Simulation summary

orthorhombic ordered SrZn0.5Hg1.5Al2 (Amm2) by PET-OMAD-S (machine-learned potential) => shear modulus (Hill average) 28.25 GPa, Young's modulus (Hill average) 72.87 GPa, highest zone-centre vibration of the computed cell 267.1 cm⁻¹, energy of mixing from SrZn2Al2 and SrHg2Al2 in the I4/mmm structure -4.728 meV/atom, Poisson's ratio (Hill average) 0.290, longitudinal speed of sound in a polycrystal 3.659 km/s
LiN3 (C2/m) by G0W0+BSE => binding energy of the lowest direct exciton 2.950 eV, energy of the lowest bright exciton 6.812 eV, refractive index at 589 nm with excitons 1.732
TiAgF6 (P-1), +1.5% biaxial strain in the (001) plane, other dimensions held by HISS => lowest optical phonon at the zone centre (negative if imaginary) 26.23 cm⁻¹
hexagonal RbNbS2 (P-6m2) by MGGAC (remark: doubtful) => mean electron mass 0.47 m_e
CoBa2I6 (C2/m) by r2SCAN => theoretical band gap 0.59 eV
rhombohedral KInC2O6 (R-3) by HISS => theoretical band gap 6.61 eV
Pb6S5 (C2/m), +2% biaxial strain in the (001) plane by WC => density of states within about 0.4 eV of the Fermi level 0.189 states/eV per atom
cubic ordered HfAuIn0.25Ga0.75 (P-43m), at 4 GPa by PET-OMAD-S (machine-learned potential) (remark: without LO-TO splitting) => top optical phonon 206 cm-1
rhombohedral elemental gallium (Ga) (R-3m), at 2 GPa by MS-PBEl => volume 21.2 Å³/atom; vs measured: Ga (Cmcm) at ambient pressure: volume 18.63 Å³/atom (220 K, diffraction)
Nb2CSi (Pmm2) by rMS-RPBEl => density of states within about 0.2 eV of the Fermi level 0.568 states/eV per atom, mean Fermi velocity 2.647 10⁵ m/s
cubic Pt7Pd (Fm-3m) by EAM (force field) => shear modulus (Hill average) 63.40 GPa, Young's modulus (Hill average) 177.1 GPa, elastic constant C11 345.1 GPa, elastic constant C12 254.5 GPa, elastic constant C44 79.41 GPa, Poisson's ratio (Hill average) 0.396
monoclinic ordered SrCaCdAsSb0.5P0.5 (Cm) by HSE06 => highest zone-centre vibration of the computed cell 241.5 cm⁻¹, energy of mixing from SrCaCdAsSb and SrCaCdAsP in the Cmc21 structure 14.28 meV/atom
orthorhombic ZrIr2 (Cmmm), on the lattice of TiIr2 by HISS => density of states within about 0.2 eV of the Fermi level 0.381 states/eV per atom
Ag2CdGeSe2Te2 (C2), +0.5% uniaxial strain along [010] by r2SCAN => longest distance from Te to its first shell of neighbours 2.859 Å, mean transverse strain -0.206 %
SrBaO2 (I41/amd) by optB88-vdW => volume 19.5 Å³/atom
wurtzite-derived Mg2PN3, -0.5% uniaxial strain along [001] by r2SCAN => longest distance from P to its first shell of neighbours 1.691 Å, mean transverse strain 0.132 %
tetragonal MgCu2GeTe4 (I-42m), at 2 GPa by MS2 => volume 26.9 Å³/atom
orthorhombic LaCuZn2Al (Imm2) by PET-OMat-S (machine-learned potential) => lowest optical phonon at the zone centre (negative if imaginary) 87.70 cm⁻¹
trigonal Ge2In2STe4 (P-3m1) by HSE06 (remark: doubtful) => theoretical band gap 0.36 eV
trigonal ordered BeHg0.5Zn0.5S2 (P3m1) by B3PW91 => theoretical band gap 2.45 eV
Cs3AgAuCl2Br3 (I4mm) by r²SCAN+D4 => volume 36.8 Å³/atom
tetragonal LaIr5Al2 (I4/mmm), on the lattice of LaPt5Al2 by r2SCAN (remark: without LO-TO splitting) => top optical phonon 337 cm-1
trigonal Zn3SeTe2 (P3m1) by Stillinger-Weber (force field) => shear modulus (Hill average) 28.26 GPa, Young's modulus (Hill average) 74.65 GPa, elastic constant C11 114.4 GPa, elastic constant C12 54.13 GPa, elastic constant C13 45.31 GPa, elastic constant C33 107.5 GPa
rhombohedral Sc2ZnO4 (R3m) by r2SCAN => volume 12.2 Å³/atom
cubic Ca3GeO5 (P-43m) by r2SCAN => static permittivity 11.5
SiGe (Fmmm), -0.5% biaxial strain in the (001) plane by HSE06 => theoretical smallest direct gap 0.766 eV
tetragonal hafnium(IV) oxide, at 5 GPa by N12-SX => theoretical band gap 6.64 eV; vs measured: HfO2 (phase not stated) at ambient pressure: band gap 5.8 eV (approximate)
cubic TaCr2 (Fd-3m), +2% uniaxial strain along [111] by MN12-SX => theoretical band gap 0.00 eV
rhombohedral Bi2S2Se (R-3m), +0.8% uniaxial strain along [1-100] by rVV10 => energy relative to the unstrained cell 0.336 meV/atom, uniaxial stress, positive in tension 0.489 GPa
rhombohedral Sc2PbS4 (R-3m) by r²SCAN+D3(BJ) (remark: doubtful) => lattice constant c 43.17 Å
rhombohedral RbBaSrO6I (R3) by MACE-MPA-0 (machine-learned potential) => lowest optical phonon at the zone centre (negative if imaginary) 84.56 cm⁻¹
trigonal Fe5Pb (P-3m1) by optB88-vdW => volume 13.6 Å³/atom